PET-OMat-S (machine-learned potential) gives Ca2SSe (P4/mmm, no. 123) a volume per atom of 25 Å³ per atom.
r²SCAN+D3(BJ)-ATM gives Li2SiS3 (Cmc21) a volume per atom of 19 Å³ per atom.
r2SCAN gives InGa3Al2As6 (Pmm2, no. 25) a volume per atom of 24 Å³ per atom.
r2SCAN predicts that MgYCu2 (Fm-3m, no. 225) has a volume per atom of 18 Å³ per atom.
optB86b-vdW predicts that PtTiGeSi (Pmn21, no. 31) has a volume per atom of 16 Å³ per atom.
HSE06 predicts that Ba3MgO4 (Pmmm) has a volume per atom of 18 Å³ per atom.
HSE06 gives LiSrP (P63/mmc, no. 194) a volume per atom of 22 Å³ per atom.
r²SCAN+SOC gives Ta3Pb (P4/mmm) a volume per atom of 19 Å³ per atom.
When LuCuS2 (Pnma) is measured, the volume is 20.06 Å³/atom (diffraction). PBEsol gives LuCuS2 (P3m1, no. 156) a volume per atom of 19 Å³ per atom.
MACE-MPA-0 (machine-learned potential) predicts that BaSnHgO2Cl2 (Cm, no. 8) has a volume per atom of 24 Å³ per atom.
Experimentally, unstrained Sc3InN (Pm-3m) has a volume of 17.60 Å³/atom (diffraction). mBEEF predicts that antiperovskite Sc3InN (ε_[111] = -3%, uniaxial) has a volume per atom of 18 Å³ per atom.
When KBiSe2 (R-3m) at ambient pressure is measured, the volume is 30.22 Å³/atom (298 K, diffraction). PBEsol predicts that KBiSe2 (R3m, no. 160) (at 6 GPa) has a volume per atom of 26 Å³ per atom.
PBEsol predicts that Sr4YSc7O16 (Pm) has a volume per atom of 13 Å³ per atom.
PET-OMat-S (machine-learned potential) gives Ge4C (R3m, no. 160) (+3% (0001) biaxial strain) a volume per atom of 20 Å³ per atom.
Experimentally, TaB2 (P6/mmm) has a volume of 8.90 Å³/atom (diffraction). LDA gives hexagonal TaB2 a volume per atom of 9 Å³ per atom.
rVV10 predicts that ZrSnS2Te2 (P3m1) has a volume per atom of 28 Å³ per atom.
When Al4SiC4 (P63mc) is measured, the volume is 11.20 Å³/atom (298 K, diffraction). MS2 gives hexagonal Al4SiC4 a volume per atom of 11 Å³ per atom.
PET-OMat-S (machine-learned potential) predicts that MoSi2-type Au2Al has a volume per atom of 17 Å³ per atom.
r2SCAN predicts that In2AlGaTe2Se2 (P1) has a volume per atom of 30 Å³ per atom.
r2SCAN predicts that Pd2InCu3 (P4/mmm, no. 123) has a volume per atom of 14 Å³ per atom.
PET-OMAD-S (machine-learned potential) predicts that Ti2Pt2SiGe (P-4m2, no. 115) has a volume per atom of 17 Å³ per atom.
HISS predicts that TaW5 (Cmmm, no. 65) has a volume per atom of 16 Å³ per atom.
r2SCAN predicts that Na3SeO4F (P-43m, no. 215) has a volume per atom of 14 Å³ per atom.
PET-OMat-S (machine-learned potential) gives PdNiSi (P4/nmm) a volume per atom of 13 Å³ per atom.
r2SCAN predicts that Rb2Na2SeTe (P4mm) has a volume per atom of 34 Å³ per atom.
As measured, PtAs2 (Pa-3) has a volume of 17.70 Å³/atom (diffraction). r2SCAN gives PtAs2 (C2/c, no. 15) a volume per atom of 20 Å³ per atom.
r²SCAN+rVV10 predicts that HgGa4P4Te (R3m, no. 160) (-2.4% (0001) biaxial strain) has a volume per atom of 22 Å³ per atom.
HSE12s gives WRu3AlGa (I4/mmm, no. 139) a volume per atom of 14 Å³ per atom.
LAK predicts that Be3CdSe4 (P-43m, no. 215) has a volume per atom of 21 Å³ per atom.
PET-MAD-S 1.6 (machine-learned potential) gives GaAl2P3 (Imm2, no. 44) (+3% (001) biaxial strain) a volume per atom of 21 Å³ per atom.
rev-vdW-DF2 predicts that Sn2Ge3SeTe4 (R3m, no. 160) (-1.6% (11-20) biaxial strain) has a volume per atom of 29 Å³ per atom.
rVV10 gives ZrMoS3Te (P3m1) a volume per atom of 23 Å³ per atom.